Computed values

As measured, Si0.5Ge0.5 (diamond-type random alloy, Fd-3m) has a highest zone-centre phonon of 490 cm⁻¹ (film, 300 K, Raman scattering).
Task: estimate the PET-OMAD-S (machine-learned potential) result for wurtzite SiGe (No. 186) ((11-20)-plane biaxial strain: +1.2%) (remark: without LO-TO splitting).
Answer: highest-frequency Γ mode without LO–TO splitting 394 1/cm

Q: What does r2SCAN give for InNa3O2 (No. 47)?
A: The mean density of states in a window of roughly ±0.4 eV centred on EF is 0.224 states/eV per atom.

Q: What does HSE06 give for Li3BaGaTe4 (No. 215) (lattice parameters set to Li3SrGaTe4 values)?
A: The calculated lowest direct bandgap is 2.400 eV.

In the lab, unstrained KF (Fm-3m) shows a volume of 19.11 Å³/atom (diffraction).
Q: What does PBEsol give for rock salt potassium fluoride (-2% [001] uniaxial strain)?
A: The average volume per atom is 18 Å3/atom.

Task: estimate the AM05 result for Ca2ZrRuO6 (No. 123) (remark: not the ground state; doubtful).
Answer: maximum site-projected spin moment 0.001 μ_B

Q: What does PBEsol give for NiAs-type TiSb (P63/mmc) (+3% uniaxial strain along [0001])?
A: The calculated Eg is 0.0 eV.

Task: estimate the rev-vdW-DF2 result for PbGeCl2I2 (No. 166).
Answer: mh* (harmonic average over directions) 1.533 m_0

Task: estimate the WC result for AuCu3-type LaBi3.
Answer: bulk modulus B0 60 GPa

Q: What does SevenNet-l3i5 (machine-learned potential) give for cubic perovskite rubidium lead tribromide?
A: The average volume per atom is 43 Å3/atom.

Task: estimate the PBE+D3(BJ) result for W2SSe3 (No. 156) (-1% [1-100] uniaxial strain).
Answer: average volume per atom 19 Å3/atom

Task: estimate the HSE06@PBE result for SnGeSi2O8 (No. 5) ((001)-plane biaxial strain: +1.5%).
Answer: calculated Eg 5.2 eV

Task: estimate the PBEsol result for NaAgCr2F8 (No. 71).
Answer: net magnetic moment μ 0.5 μB per atom

Q: What does GFN1-xTB (tight binding) give for Nb2WMoS8 (No. 25) (remark: doubtful: it relaxed to a cell whose proportions differ from the given one's by over 8%)?
A: The wavenumber of the lowest-lying optical phonon at the Brillouin zone centre (negative if imaginary) is 25.78 1/cm.

Task: estimate the PBE result for In2GaSb3 (No. 156) (remark: doubtful).
Answer: mean density of states in a window of roughly ±0.2 eV centred on EF 0.027 states/eV per atom

Task: estimate the PBEsol result for CdZn3S3Te (No. 156).
Answer: bulk modulus B0 64 GPa

Task: estimate the SevenNet-0 (machine-learned potential) result for RuCoSi4 (No. 123).
Answer: wavenumber of the lowest-lying optical phonon at the Brillouin zone centre (negative if imaginary) 98.77 1/cm